DFT results

Co2VSiGe [Cmcm] | optB86b-vdW (remark: doubtful: it includes the strain energy of another functional's geometry) | ΔH_mix relative to Co2VSi2 (I4/mmm) and Co2VGe2 (I4/mmm): 13.31 meV per atom
ordered Hf0.5Ti0.5NiGe [Cm] | SevenNet-l3i5 (machine-learned potential) | average volume per atom: 15.9 Å³ per atom
Ag2TlAsS4(010) surface [I222], 13.6 Å thin film | PBEsol (remark: doubtful: the cells may differ in a second way, such as a distortion that only some of them made, so their differences needn't come from the stated change) | EA: 4.43 eV
A15 Nb3Si, Bi on the Si site (Bi_Si), 1/16 substitution | HSE06 | DOS within ~0.4 eV of EF: 0.787 states/eV per atom
MgTi3O6(11-20) surface [R-3], 10.3 Å thin film | HISS | theoretical energy gap: 1.87 eV
tantalum diselenide [P-6m2], Cl on the Se site (Cl_Se) (site 1 of 4), 1/24 substitution | HSE06+D3(BJ) (remark: doubtful: it includes the strain energy of another functional's geometry) | substitutional energy: -0.75 eV
T′-lanthanum cuprate, Rh on the Cu site (Rh_Cu), 1/5 substitution | PBEsol | substitutional energy: 0.63 eV
GeSi2 [Fmmm], In substituting for Ge (next to 2 Ge and 2 Si), 1 in 12 | r2SCAN (remark: doubtful) | substitutional energy: 0.86 eV
Ca3La3Pd4 [C2], neutral vacancy on the La sublattice (V_La) (site 1 of 2), 30-atom supercell, elemental reference states | MACE-MPA-0 (machine-learned potential) | defect formation energy: 2.44 eV
ScHf2Zn9, (100)-oriented film, film thickness ~8 Å, plane indexed on the ordered lattice, Hg replacing the outermost Zn atoms | HSE06 | theoretical energy gap: 0.00 eV
ScV4Ru5 [P4/mmm] | PBEsol | C33: 335.9 GPa | C44: 101.2 GPa | Voigt-Reuss-Hill Poisson ratio ν_VRH: 0.325 | longitudinal acoustic velocity (polycrystalline average): 6.322 km s⁻¹ | shear sound speed (polycrystalline): 3.222 km s⁻¹ | elastic Debye temperature θD: 449.7 K
CaNiAsN(100) surface [P4/nmm], 7.3 Å thin film | HSE06 | theoretical energy gap: 0.00 eV
LaNi2GeSb(110) surface [P4/nmm], 4.3 Å thin film | PBEsol | workfunction: 4.09 eV
enargite-type Cu3SbS4 | PBEsol | formation energy: -0.25 eV per atom; vs experiment: Cu3SbS4 (I-42m): formation enthalpy -248 kJ/mol (powder, 298 K, EMF)
Mn2CoSn(110) surface [F-43m], 4.2 Å thin film | HSE06 (remark: doubtful: it includes the strain energy of another functional's geometry) | specific surface energy: 0.54 J m-2
cherepanovite (rhodium monoarsenide), (100) facet, 8.4 Å thin film | PBEsol | specific surface energy: 1.81 J m-2
Cu2VS4, As on the S site (As_S) in a sheet, 1/16 substitution | HSE06 (remark: doubtful) | workfunction: 6.31 eV
ordered Ta0.4375Nb0.5625 [Pm-3m], neutral vacancy on the Nb sublattice (V_Nb) (next to 1 Nb and 7 Ta), Nb-rich limit, 32-atom supercell | r2SCAN+SOC (remark: doubtful: it includes the strain energy of another functional's geometry) | defect formation energy: 3.15 eV
Ag2CdGeS2Se2 [Fmm2] | PBEsol | average volume per atom: 23.9 Å³ per atom
Zr4N5(001) surface [C2/m], 13.6 Å thin film | HSE06 | DOS within ~0.2 eV of EF: 0.184 states/eV per atom
Cd6S5Se [P2/m], Br on the Se site (Br_Se), 1/4 substitution | HSE06 | theoretical widest DOS gap near the Fermi level EF: 0.970 eV | theoretical energy gap between occupied and unoccupied states: 0.000 eV
ZrGa2Al3(001) surface [C2/c], 11.7 Å thin film | HSE12s | theoretical energy gap: 0.00 eV
Zr2WVC4, (11-20)-oriented film, around 8 Å in thickness | PBEsol | lattice parameter a: 5.480 angstrom | b lattice parameter: 10.33 angstrom | mean nearest-neighbour (NN) spacing: 2.083 angstrom | distance between the outermost atomic planes: 6.488 angstrom
CaRh2Ge2 [P4/nmm], neutral vacancy on the Ca sublattice (V_Ca), 30 atoms/cell | HISS | DOS within ~0.4 eV of EF: 0.317 states/eV per atom